First-principles data

r²SCAN run on monoclinic LaO3Sc (#13), lattice fixed to that of LaLuO3 finished: mean electron effective mass = 1.46 electron masses
r²SCAN run on mitrofanovite Pt3Te4, external pressure of 1 GPa finished: density of states within about 0.2 eV of the Fermi level = 0.308 states/eV per atom
r²SCAN run on monoclinic Al4Co3Cu (#10), uniaxial [001] strain of +3.6% finished: density of states within about 0.2 eV of the Fermi level = 0.499 states/eV per atom, energy relative to the unstrained cell = 11.74 meV/atom, uniaxial stress, positive in tension = 8.683 GPa
BEEF-vdW run on monoclinic CuRuSr2Zn6 (#12) finished: density of states within about 0.2 eV of the Fermi level = 0.438 states/eV per atom
GGA-PBEsol run on orthorhombic Cu2GeSe4Zn (#42) finished: volume = 21.5 Å³ per atom [experimental value: Cu2GeSe4Zn (I-42m): volume = 21.73 Å³/atom (diffraction)]
HSE run on orthorhombic Hg3MgS2Se2 (#35) finished: calculated smallest direct gap = 0.990 eV, median energy of the optical transitions = 4.762 eV
r²SCAN+D3(BJ) run on In2AlGa3Se6 (P1), P1 order (remark: doubtful: it includes the strain energy of another functional's geometry) finished: energy relative to the Cm order = 0.939 meV/atom
HSE06+D3 run on monoclinic GeS2Se2Sn (#8) finished: calculated band gap = 1.18 eV